Computed values

GW (G0W0@LDA) predicts that AlAs [P63mc, #186] (lattice parameters set to AlP values) has a calculated minimum direct band gap of 2.700 eV. In experiments on unstrained AlAs (phase not stated), the smallest direct gap is 3.05 eV (4 K).
GW (G0W0@PBE) gives BeS [P42/mnm, #136] a calculated minimum direct band gap of 5.470 eV.
PBE+D3 predicts that CaSr2F6 [Immm, #71] ((001)-plane biaxial strain: +3.6%) has a calculated minimum direct band gap of 6.789 eV.
GGA-PBEsol predicts that Pb2AlTaO6 [P4/mmm] has a calculated minimum direct band gap of 1.357 eV.
GGA-PBEsol predicts that zinc-blende PbTe has a calculated minimum direct band gap of 1.113 eV. In experiments on PbTe (rocksalt, Fm-3m), the smallest direct gap is 0.32 eV (300 K).
GLLB-SC gives Pb3Se2Te [C2/m, #12] ((001)-plane biaxial strain: +1%) a calculated minimum direct band gap of 0.732 eV.
PBE0 predicts that BiHfSrKO6 [F-43m, #216] has a calculated minimum direct band gap of 3.860 eV.
PBE0@PBE gives ZrGeSi2O8 [P3m1, #156] a calculated minimum direct band gap of 6.729 eV.
PBE0@PBE gives SnSiO4 [P2] (-1.5% uniaxial strain along [010]) a calculated minimum direct band gap of 4.713 eV.
WC gives AlIn2N3 [I-4m2, #119] a calculated minimum direct band gap of 0.353 eV.
GW (G0W0@PBE) gives ordered Mg0.5Zn0.5Br2 [Cmmm, #65] a calculated minimum direct band gap of 4.080 eV.
GGA-PBE gives ordered Hf0.25Zr0.75O2 [P-4m2, #115] (+1.2% strain applied along the [001] axis) a calculated minimum direct band gap of 4.175 eV.
LAK predicts that ZrHf2SiS8 [Pmm2, #25] (pressurized to 4.5 GPa) has a calculated minimum direct band gap of 0.837 eV.
GGA-PBE gives Y3ScO6 [Cm] a calculated minimum direct band gap of 4.052 eV.
HSEsol gives ordered Ge0.75Si0.25 [P63mc, #186] a calculated minimum direct band gap of 0.688 eV.
LDA gives 1T-SnSe2 [P-3m1, #164] ([1-100], [0001] shear strain component = +3.6%) a calculated minimum direct band gap of 0.900 eV. When unstrained SnSe2 (P-3m1) is measured, the smallest direct gap is 1.62 eV (optical measurement).